Calculated properties

Q: What does WC give for the scandium gallium nitride ScGa$_{5}$N$_{6}$ (P3m1, no. 156)?
A: The calculated minimum direct band gap is 2.193 eV.

Task: estimate the DFT-LDA result for GeSi2 (I-4m2) (+1% biaxial strain in the (001) plane, other dimensions held).
Answer: strain energy per atom 2.521 meV atom⁻¹ and average in-plane stress (σ$_{xx}$ + σ$_{yy}$)/2 (tensile > 0) 1.979 GPa

Task: estimate the PET-OMAD-S (machine-learned potential) result for ordered Hf$_{0.5}$Zr$_{0.5}$O$_{2}$ (P$\bar{4}$m2, no. 115) (+0.8% biaxial strain in the (110) plane).
Answer: strain energy per atom 1.767 meV atom⁻¹ and average in-plane stress (σ$_{xx}$ + σ$_{yy}$)/2 (tensile > 0) 3.124 GPa

Q: What does r²SCAN give for NbP (I41md)?
A: The modulus of rigidity (Hill average) is 107.6 GPa, the E$_{Hill}$ is 272.6 GPa, the stiffness matrix element C11 is 342.3 GPa, the stiffness matrix element C12 is 149.6 GPa, the stiffness matrix element C13 is 127.7 GPa and the stiffness matrix element C33 is 271.9 GPa.
Measurements on it find a C11 of 350 GPa (tetragonal non-centrosymmetric, single crystal, 77 K, ultrasound pulse-echo) and a C33 of 270 GPa (tetragonal non-centrosymmetric, single crystal, 77 K, ultrasound pulse-echo).